Calculated properties

Ta2SrBaO6 (P4/mmm) by r²SCAN -> E_f -3.13 eV atom⁻¹
Na3Ag3W2O6F6 (R-3) by r²SCAN+rVV10 -> theoretical minimum direct band gap 2.95 eV
Al2MgKP3 (P42/mmc) by HSE -> theoretical band gap 1.24 eV
SnCs2I3Br3 (Pmn21) by r²SCAN+rVV10 -> mass density 4.70 g/cc, formation energy with respect to competing phases 10 meV/atom, cohesive energy (E_coh) 2.80 eV atom⁻¹
Y2CSe (R-3m) by r²SCAN -> E_f -1.41 eV atom⁻¹
Ta2HgO4F3 (I4/mmm) by the learned potential PET-MAD, at its own relaxed structure and not DFT's -> MLIP-relaxed volume 13.19 Å³ per atom, E_f (MLIP energies, MLIP-relaxed geometries) -2.711 eV atom⁻¹, MLIP energy above competing phases (MLIP-relaxed structures) 170 meV/atom
Zn2Ni5Ge (Pmm2) by r²SCAN -> mass density 9.09 g/cc, cohesive energy (E_coh) 3.95 eV atom⁻¹, DOS(EF) 0.556 per eV per atom
BaHfS3 (Pnma) by r²SCAN+rVV10 -> mass density 5.62 g/cc, formation energy with respect to competing phases -28 meV/atom, cohesive energy (E_coh) 5.79 eV atom⁻¹
Heusler InZrCu2 by GGA-PBE -> average volume per atom 16.7 Å³ per atom [experiment: volume 16.15 Å³/atom (diffraction)]
SrFeO4B (P-6) by r²SCAN+U -> E_f -2.59 eV atom⁻¹
VSeS (P21/m) by r²SCAN -> E_f -0.94 eV atom⁻¹
Co8O16As3 (P-1) by r²SCAN+U -> average volume per atom 10.8 Å³ per atom
Ni3V2Ta4Si3 (Amm2) by r²SCAN -> E_f -0.54 eV atom⁻¹
Fe3O2Br5 (Imm2) by PBE+U -> average volume per atom 32.4 Å³ per atom
Sb2O2S (Pmmn) by r²SCAN+D4 -> average volume per atom 23.1 Å³ per atom
TiPaN3 (Pnma) by r²SCAN -> mass density 9.04 g/cc, cohesive energy (E_coh) 6.87 eV atom⁻¹
Ti5ON4 (I4/mmm) by GGA-PBE -> E_f -1.85 eV atom⁻¹
cubic perovskite potassium calcium fluoride by PBE0 -> average volume per atom 17.5 Å³ per atom
NiTc3 (P63/mmc) by r²SCAN -> shear modulus μ 162 GPa, E 414 GPa
pentaniobium trisilicide (P63/mcm) by r²SCAN -> average volume per atom 16.2 Å³ per atom [experiment: Nb5Si3 (I4/mcm): volume 16.03 Å³/atom (diffraction)]
Ge3SiO8 (Cmmm) by r²SCAN -> shear modulus μ 165 GPa, E 410 GPa
Al3AgTe5 (P1) by HSE -> theoretical minimum direct band gap 2.48 eV, mass density 4.85 g/cc
strontium fluorosilicate (Fm-3m) by r²SCAN -> magnetic moment 0.00 μB per atom
Cu3CsP2 (P63/mmc) by HSE -> theoretical band gap 0.71 eV
HgB2O3F2 (Cm) by r²SCAN+rVV10 -> formation energy with respect to competing phases 2 meV/atom
Y2LaGe6 (P-4m2) by r²SCAN, from the Fermi surface -> mean intraband plasma frequency 3.97 eV
CmPt (Pm-3m) by r²SCAN -> mass density 16.54 g/cc, formation energy with respect to competing phases 111 meV/atom, cohesive energy (E_coh) 5.85 eV atom⁻¹, DOS(EF) 0.57 per eV per atom
NaMoF4 (I41md) by HSE -> theoretical band gap 4.29 eV
FeHfTaO6 (P-421m) by GGA-PBE -> largest site-resolved magnetic moment 3.64 Bohr magnetons, saturation magnetic polarisation Js 0.00 T, FM stabilisation energy against the most favourable competing order -219 meV per magnetic atom
TaCuRb2S4 (C2) by r²SCAN+rVV10 -> magnetic moment 0.00 μB per atom
CsCa2Nb3O10 (P4/mmm) by r²SCAN -> magnetic moment 0.00 μB per atom
α-ruthenium tetraphosphide by r²SCAN -> E_f -0.51 eV atom⁻¹